1. monoclinic GaSeI (space group C2/m, #12), same cell size and shape as AlSeI: rVV10 (remark: without LO-TO splitting) highest zone-center phonon frequency 261 cm⁻¹
2. tetragonal ordered In0.5Al0.5Au (space group P4/mmm, #123): HSE (remark: without LO-TO splitting) highest zone-center phonon frequency 239 cm⁻¹
3. tetragonal KNbO3, -4.5% uniaxial deformation along [001], cell otherwise fixed: PET-MAD-S 1.6 (machine-learned potential) (remark: without LO-TO splitting) highest zone-center phonon frequency 476 cm⁻¹ [expt.: unstrained KNbO3 (orthorhombic perovskite, Amm2): highest zone-centre phonon = 602 cm⁻¹ (ceramic, 300 K, Raman scattering)]
4. tetragonal CsCuI2 (space group P4/nmm, #129): GGA-PBEsol (remark: without LO-TO splitting) highest zone-center phonon frequency 163 cm⁻¹
5. hexagonal SrHOBr (space group P63mc, #186): SevenNet-0 (machine-learned potential) (remark: without LO-TO splitting) highest zone-center phonon frequency 3642 cm⁻¹
6. Sb4Al3PAs6 (space group R3m): r²SCAN (remark: without LO-TO splitting) highest zone-center phonon frequency 478 cm⁻¹
7. rhombohedral Zn2BiSbO6 (space group R-3, #148): r²SCAN (remark: without LO-TO splitting) highest zone-center phonon frequency 660 cm⁻¹
8. orthorhombic MnAlSn (space group Pnma, #62): GGA-PBEsol (remark: without LO-TO splitting) highest zone-center phonon frequency 375 cm⁻¹